{"compound": "tetragonal Ru2EuAs2(101) surface", "space_group": "#139", "system": "11.6-Å-thick slab", "method": "PBEsol", "magnetic moment [μB/atom]": 1.37}
{"compound": "rosiaite-type MnSb2O6", "measured": "saturation moment per atom = 0.5444 μB (powder, in a saturating field, 2.4 K, pulsed-field magnetisation up to 25 T)", "method": "r2SCAN+rVV10", "magnetic moment [μB/atom]": 0.56}
{"compound": "tetragonal Zn3Fe4", "space_group": "#139", "method": "r²SCAN", "magnetic moment [μB/atom]": 1.49}
{"compound": "orthorhombic Co2RhRb2S4", "space_group": "#69", "method": "r2SCAN+rVV10", "magnetic moment [μB/atom]": 0.33}
{"compound": "Pt5Rh", "system": "film with its surfaces parallel to the (100) planes, approximately 10 Å thick, with Ni on the outermost Pt sites", "method": "r²SCAN", "magnetic moment [μB/atom]": 0.70}
{"compound": "tetragonal CoZrHfSi2(100) surface", "space_group": "#119", "system": "3.8-Å-thick slab", "method": "HSE06", "magnetic moment [μB/atom]": 0.21}
{"compound": "Ir2Co", "space_group": "C2/m", "system": "(100) surface, 9.3 Å film", "method": "optPBE-vdW", "magnetic moment [μB/atom]": 0.67}
{"compound": "Ti3TaCoAl5", "space_group": "P4mm", "system": "(110) surface, 4.0 Å film", "method": "PBEsol", "remark": "doubtful", "magnetic moment [μB/atom]": 0.17}
{"compound": "tetragonal Pd4RhFe4", "space_group": "#139", "method": "BLYP", "magnetic moment [μB/atom]": 1.55}
{"compound": "Mn3FeCo4", "space_group": "Pmm2", "method": "LDA", "remark": "doubtful", "magnetic moment [μB/atom]": 0.18}
{"compound": "orthorhombic Cu2Np2RbCsS6", "space_group": "#38", "method": "TM", "magnetic moment [μB/atom]": 0.50}
{"compound": "tetragonal CuCsF3(101) surface", "space_group": "#127", "system": "11.7-Å-thick slab", "method": "PBEsol", "magnetic moment [μB/atom]": 0.03}